First-principles data

PBEsol+D3(BJ) run on BaCa3O4 (space group Cmmm) finished: enthalpy of formation = -3.19 eV atom⁻¹
GAM run on CaAuGe (space group #194) (remark: doubtful: it relaxed to a cell whose proportions differ from the given one's by over 8%) finished: enthalpy of formation = -0.33 eV atom⁻¹
r²SCAN run on Zr3Ge3N8 (space group #166) finished: enthalpy of formation = -0.71 eV atom⁻¹
GGA-PBEsol run on distrontium germanide (space group #225) finished: enthalpy of formation = -0.52 eV atom⁻¹
r²SCAN run on LiYAuAl (space group F-43m) finished: enthalpy of formation = -0.69 eV atom⁻¹
GGA-PBEsol run on AlTaGe (space group P4/nmm) finished: enthalpy of formation = -0.21 eV atom⁻¹
r²SCAN run on Mg2SrS3 (space group P-3m1) finished: enthalpy of formation = -1.87 eV atom⁻¹
HSE run on Cs4Cd2SeS3 (space group #8) finished: enthalpy of formation = -1.11 eV atom⁻¹
DFT-LDA run on CuPdP (space group #216) finished: enthalpy of formation = -0.24 eV atom⁻¹
GGA-PBEsol run on KRb3Cl4F4 (space group Amm2) finished: enthalpy of formation = -1.87 eV atom⁻¹
DFT-LDA run on Mo2S2SeTe (space group #8) (remark: doubtful: it includes the strain energy of another functional's geometry) finished: enthalpy of formation = -0.76 eV atom⁻¹
RPA@r2SCAN run on AlGa3N4 (space group #38) finished: enthalpy of formation = -0.82 eV atom⁻¹
GGA-PBEsol run on ZnPInS4 (space group #74) finished: enthalpy of formation = -0.40 eV atom⁻¹
r²SCAN run on lead metatantalate (space group #12) finished: enthalpy of formation = -2.72 eV atom⁻¹
DFT-LDA run on boehmite (HAlO2) (space group #36) (remark: doubtful: it includes the strain energy of another functional's geometry) finished: enthalpy of formation = -2.64 eV atom⁻¹; vs experimental value: formation enthalpy = -995.3 kJ/mol (powder, high-temperature oxide-melt calorimetry)
r²SCAN run on PbGeSi6 (space group Amm2) finished: enthalpy of formation = 0.17 eV atom⁻¹
PET-OMat-S (machine-learned potential) run on Sr2CuIn3 (space group #8) finished: enthalpy of formation = -0.36 eV atom⁻¹
SevenNet-0 (machine-learned potential) run on CsScGeBr6 (space group #149) finished: enthalpy of formation = -1.52 eV atom⁻¹
DFT-LDA run on Ti2Co (space group I4/mcm) finished: enthalpy of formation = -0.32 eV atom⁻¹
r²SCAN run on Be2Zn2S3Se (space group #6) finished: enthalpy of formation = -1.01 eV atom⁻¹
r²SCAN run on MgCdHgS3 (space group #44) finished: enthalpy of formation = -0.90 eV atom⁻¹
GGA-PBEsol run on Y3PtAl3Si2 (space group #189) finished: enthalpy of formation = -0.93 eV atom⁻¹
LAK run on Ba2HfOS3 (space group #71) finished: enthalpy of formation = -2.64 eV atom⁻¹
WC run on BaSrPd2Si2Ge4 (space group #38) finished: enthalpy of formation = -0.60 eV atom⁻¹